In31CrO32 in I4mm was studied in DFT (r2SCAN) (remark: the magnetic order is undecided), where its magnetization M equals 0.0 μ_B/atom. Within hybrid DFT (HSE06), As1 Mg1 P1 Sn1 in I212121 is found to have a magnetization M of 0.0 μ_B/atom. Within DFT (r2SCAN), Hf7 O56 P16 W1 in P1 (remark: the magnetic order is undecided) is found to have a magnetization M of 0.0 μ_B/atom. Within DFT (r2SCAN), X2-scandium monosilicate is found to have a magnetization M of 0.0 μ_B/atom. Within r²SCAN+rVV10, Bi4Sb2Se9 in P-3m1 is found to have a magnetization M of 0.0 μ_B/atom. Cr3 Li1 O8 in Pnnm was studied in hybrid DFT (HSE06), where its magnetization M equals 0.0 μ_B/atom. Within DFT (r2SCAN), Au4 Hf1 Mg1 in C2/m is found to have a magnetization M of 0.0 μ_B/atom. Within DFT (r2SCAN), marcasite-type chromium diantimonide is found to have a magnetization M of 0.0 μ_B/atom. Experiment gives CrSb2 (I4/mcm) a saturation moment per atom of 0.4 μB (saturation moment). Within r²SCANh, O8 Se8 Th1 Zr7 in R3 is found to have a magnetization M of 0.0 μ_B/atom. Ga5 Gd1 Ni1 in P4/mmm was studied in DFT (r2SCAN), where its magnetization M equals 0.0 μ_B/atom. Au1 Mg1 Zn1 in Pnma was studied in r²SCAN+rVV10, where its magnetization M equals 0.0 μ_B/atom. Within r²SCAN+rVV10, Dy1 K1 O6 Sr1 W1 in F-43m (remark: 4f moments left out) is found to have a magnetization M of 0.0 μ_B/atom. Ag2 Lu1 in I4/mmm was studied in r²SCAN+rVV10, where its magnetization M equals 0.0 μ_B/atom. Sb1 Se2 in C2/m was studied in r²SCAN+rVV10, where its magnetization M equals 0.0 μ_B/atom. Within DFT (r2SCAN), Ni1 Rh2 Ti1 in P4/mmm (remark: the magnetic order is undecided) is found to have a magnetization M of 0.0 μ_B/atom. Ba1 Gd2 Ni1 O5 in Immm was studied in r²SCAN+U, where its magnetization M equals 0.0 μ_B/atom. Within DFT (r2SCAN), Al53 N54 Sc1 in R3 is found to have a magnetization M of 0.0 μ_B/atom. Within DFT (r2SCAN), Pd72Si23As in P1 is found to have a magnetization M of 0.0 μ_B/atom. strontium disilicide in Pnma was studied in r²SCAN+rVV10, where its magnetization M equals 0.0 μ_B/atom. Within hybrid DFT (HSE06), Cu1 Nd1 S2 in P21/c (remark: 4f moments left out) is found to have a magnetization M of 0.0 μ_B/atom. CsCl-type TiCo was studied in r²SCAN+rVV10, where its magnetization M equals 0.4 μ_B/atom. Co1 Ge3 Mn2 in Cmmm was studied in DFT (r2SCAN), where its magnetization M equals 0.0 μ_B/atom. Within DFT (r2SCAN), iridium ditelluride in C2/m is found to have a magnetization M of 0.0 μ_B/atom. Within HSEsol, CrVO4-type indium orthophosphate is found to have a magnetization M of 0.0 μ_B/atom.